First-principles data

crystal; symmetry; case; functional; result; experiment
CCdN2; P63/mmc; -; r2SCAN+rVV10; average volume per atom 13.0 A^3/atom; CCdN2 (R-3m): volume = 13.10 Å³/atom (diffraction)
BaAl2GeSi; P4/mmm; no spin; r2SCAN; "shear modulus of elasticity 24 GPa; Young modulus 63 GPa"; -
CaGeRh; P4/nmm; -; r2SCAN; "calculated density 5.91 g/cc; energy above the lowest-energy combination of other phases 13 meV per atom; energy of cohesion 4.62 eV per atom; DOS at the Fermi level 0.48 per eV per atom"; -
Ge2N2ICl; Pc; -; rev-vdW-DF2; energy of exfoliation 13.2 meV/Å^2; -